Pd6MnNiS8 (P2/m)
functional: PBEsol
net moment: 0.22 μB per atom

Y₃Au₂Ag₃ (P6̄2m)
functional: r2SCAN
volume: 22.7 Å³ per atom

AsSe (P6₃/mmc), under 4.5 GPa pressure
functional: HSE06+D3(BJ)
mean Fermi velocity: 6.513 10⁵ m/s

Li₃Cu₇ (C2/m), using the Au₃Cu₇ cell parameters
functional: PBEsol
density of states within about 0.2 eV of the Fermi level: 0.326 states/eV per atom

Sr₂SnO₄ (Cmce)
functional: PBEsol
lattice constant a: 5.715 Å
lattice constant b: 12.44 Å
lattice constant c: 5.843 Å
density: 5.724 g/cm³
mean distance to the nearest neighbour: 2.155 Å

delafossite PdCoO₂, shear strain of +1.5% between the [11̄00] and [0001] directions
functional: PBEsol+DMFT
computed band gap: 0.00 eV
lab value: unstrained PdCoO2 (R-3m): band gap 0 eV (a metal, no gap)

LaNiSn (P6̄2m)
functional: r2SCAN
energy of formation: -0.65 eV per atom

CoNi₃Se₂S₂ (Cmm2)
functional: r2SCAN
energy of formation: -0.38 eV per atom

Cr4Mg (I4/m)
functional: LDA
remark: doubtful: it includes the strain energy of another functional's geometry
energy of formation: 0.35 eV per atom

RbLiZnTe₂ (I4̄m2), using the KLiZnTe₂ cell parameters
functional: HSE06
computed smallest direct gap: 2.608 eV
hole mass (harmonic mean over directions): 0.717 m_e

Li₃SbO₄ (C2/m)
functional: MACE-MPA-0+D3(BJ) (machine-learned potential)
lowest optical phonon at the zone centre (negative if imaginary): 201.3 cm⁻¹

Y4P3Bi (Cmmm)
functional: PBEsol
energy of formation: -1.45 eV per atom

Ti₃Ni₂Si₃Ge (Cm)
functional: PBEsol
volume: 13.6 Å³ per atom

In₂Ga₄SeS₅ (Cm), shear strain of +3.6% between the [010] and [100] directions
functional: rev-vdW-DF2
mean electron mass: 0.15 electron masses

Nb₃SbC (Cmcm)
functional: r2SCAN
density: 8.351 g/cm³
mean distance to the nearest neighbour: 2.323 Å
lattice constant a: 3.403 Å
lattice constant b: 11.41 Å
lattice constant c: 8.449 Å
mean distance from the Sb site to its 8 nearest neighbours: 2.887 Å

CrTiSiC₃ (P3m1), using the WTiSiC₃ cell parameters
functional: MS-PBEl
density of states within about 0.2 eV of the Fermi level: 0.175 states/eV per atom
spin polarisation near the Fermi level: 99.56 %
largest spin moment on one atom: 2.150 μB

Sc₃Li₄ (I4/mmm)
functional: LDA
computed band gap: 0.00 eV

Al3W3Mo2 (Cmm2)
functional: r2SCAN
density: 11.02 g/cm³
mean distance to the nearest neighbour: 2.682 Å
lattice constant a: 3.203 Å
lattice constant b: 4.428 Å
lattice constant c: 17.52 Å
mean distance from the Al site to its first shell of neighbours: 2.865 Å

Ti₈SiC₃ (R3̄m), (101̄0) biaxial strain, ε = +1.2%
functional: PET-OMat-S (machine-learned potential)
energy relative to the unstrained cell: 2.096 meV/atom
mean in-plane stress, positive in tension: 1.817 GPa

VSnS3Se (Ima2), +2% biaxial strain in the (001) plane
functional: r2SCAN
density of states within about 0.4 eV of the Fermi level: 0.453 states/eV per atom
spin polarisation near the Fermi level: 63.30 %
largest spin moment on one atom: 1.264 μB
energy relative to the unstrained cell: 4.433 meV/atom
mean in-plane stress, positive in tension: 1.568 GPa

zinc-blende HgSe (F-43m)
functional: HSE06
remark: doubtful: it includes the strain energy of another functional's geometry
energy of formation: -0.31 eV per atom
lab value: formation enthalpy -59.413 kJ/mol (sphalerite, 298 K)

Sn₂ZnS₂Se (Cmc2₁)
functional: r2SCAN
hole mass (harmonic mean over directions): 0.627 m_e

HfZr4N5 (I4/mmm), -1.2% biaxial strain in the (001) plane
functional: AM05
density of states within about 0.2 eV of the Fermi level: 0.315 states/eV per atom

Nb₂WMo₄ (Fmm2), under 4 GPa pressure
functional: PET-OMat-S (machine-learned potential)
volume: 16.2 Å³ per atom

Ta₂O₅ (P1̄), using the V₂O₅ cell parameters
functional: HSE06+D3(BJ)
computed band gap: 4.77 eV
lab value: Ta2O5 (phase not stated): band gap 4.0 eV (n-type)

Lu₆Zn₄CdSi (Cmmm)
functional: r2SCAN
energy of formation: -0.41 eV per atom

Ga₂Al₂NAs₃ (P4̄m2), (001) biaxial strain, ε = +0.75%
functional: HSE06
computed band gap: 1.24 eV

AgCoO₂ (R3̄m)
functional: PBEsol
lowest optical phonon at the zone centre (negative if imaginary): -54.47 cm⁻¹

C₄H₄Cl₂ (P1̄), under 3 GPa pressure
functional: TASK
mean electron mass: 0.99 electron masses

TaW₅Ti (Fmm2)
functional: HSE06
computed band gap: 0.00 eV

CaGdIrPt (Amm2)
functional: PBE0
net moment: 1.75 μB per atom

Mn16SnGe (C2/m), +3.6% uniaxial strain along [010], other dimensions held
functional: PBEsol
remark: doubtful: the average over energy may be far from the value at the Fermi level itself, and can even change the other way
density of states within about 0.4 eV of the Fermi level: 1.248 states/eV per atom